Calculated properties

## trigonal FrCu3S2 (space group P-3m1), neutral lithium in an interstitial position, 36-atom simulation cell
r²SCAN results
calculated widest gap near the Fermi level: 1.678 eV
calculated gap between filled and empty levels: 0.000 eV

## monoclinic PbCdSn2Se4 (space group P2/m), neutral cadmium-on-tin antisite defect (site 2 of 2), 32-atom simulation cell
PBE0 results
calculated widest gap near the Fermi level: 0.943 eV
calculated gap between filled and empty levels: 0.943 eV

## NiTa2O6 (space group P42/mnm)
HSE results
calculated widest gap near the Fermi level: 4.299 eV
calculated gap between filled and empty levels: 4.299 eV
largest spin moment on one atom: 1.759 μB
expt.: ordered moment = 1.93 μB (for Ni, at 2 K, by neutron diffraction, on a powder)

## Sr3AlO4F (space group I4/mcm), Ge substituting for Al, 1 in 4
HSE results
calculated widest gap near the Fermi level: 3.960 eV
calculated gap between filled and empty levels: 0.944 eV
net spin moment of the cell: 1 μB
largest spin moment on one atom: 0.190 μB

## YScTa2O8 (space group C2), N substituting for O (site 4 of 4), 1 in 16
HSE results
remark: doubtful
calculated widest gap near the Fermi level: 2.356 eV

## orthorhombic CaGe2O5, selenium dopant on a germanium site (6-fold site), site fraction 1/8
HSE results
calculated widest gap near the Fermi level: 3.710 eV
calculated gap between filled and empty levels: 3.710 eV

## Sn3S2Se4 (space group P-3m1)
LDA results
calculated widest gap near the Fermi level: 0.465 eV
calculated gap between filled and empty levels: 0.465 eV

## Sc4InGa3N8 (space group P3m1), neutral N vacancy (site 3 of 8), 48-atom cell
DD-r2SCANH results
remark: doubtful: the k-mesh, or the interpolation on it, may be too coarse
calculated widest gap near the Fermi level: 1.854 eV
net spin moment of the cell: 0.500 μB
largest spin moment on one atom: 0.077 μB